A sheet of InSbSeTe2 (R3m, No. 160) (layer count 1) was studied in optB86b-vdW, where its calculated smallest direct gap equals 0.610 eV.
Within HSE06, the (110) RuAl2 surface (I4/mmm, No. 139) (t_film = 13.3 Å) is found to have a calculated band gap of 0.00 eV. Experiment gives bulk RuAl2 (Fddd) a band gap of 0.3 eV (polycrystal, 95% dense, Arrhenius fit of resistivity above 500 K).
A N-for-C substitution (NC) (site 3 of 3) in moissanite-6H (silicon carbide) (1 of 24 replaced) was studied in r²SCAN, where its lattice constant a equals 3.075 Å, its lattice constant c equals 15.08 Å, its mean distance from the doped site to its 4 nearest neighbours equals 1.917 Å and its change in volume per atom equals -0.436 %.
A (111) film of AuBi2 (around 8 Å in thickness) was studied in r²SCAN+rVV10, where its work function equals 4.13 eV.
Sn4Se3S5 (Cm, No. 8) was studied in PET-OMat-S+D3(BJ) (machine-learned potential), where its shear modulus (Hill average) equals 20.32 GPa, its Young's modulus (Hill average) equals 51.15 GPa and its Poisson's ratio (Hill average) equals 0.259.
Within PBE+D3(BJ), the (100) InGa2N3 surface (Cmc21, No. 36) (t_film = 14.9 Å) is found to have an ionization potential of 6.04 eV.
Within PBE, a neutral Te vacancy (site 1 of 4) in a sheet of MoTe4Br (36-atom cell) is found to have an electron affinity of 4.21 eV.
Within PBE, Cd2ZrO4 (I41/amd) is found to have a lattice constant a of 6.609 Å and a lattice constant c of 9.345 Å.
Within PET-OMat-S (machine-learned potential), LaEuP2O8 (I-4m2, No. 119) is found to have a bulk modulus of 104 GPa.
A Cd-for-Ga substitution (CdGa) in InGaAl2Sb4 (Amm2, No. 38) (1 of 4 replaced) was studied in PBE+D3, where its calculated widest gap near the Fermi level equals 0.337 eV and its calculated gap between filled and empty levels equals 0.000 eV.
Within PBEsol, the (100) MgZn3S4 surface (Pmn21, No. 31) (t_film = 7.7 Å) is found to have a mean distance to the nearest neighbour of 2.283 Å, a distance between the film's outermost nuclei of 6.286 Å and a shortest distance between two atoms of 2.235 Å.
A neutral Hf vacancy defect (VHf) (site 2 of 2) in HfTiN2 (P2/m, No. 10) (24-atom supercell, elemental reference states) was studied in SevenNet-0 (machine-learned potential), where its defect formation energy equals 3.68 eV.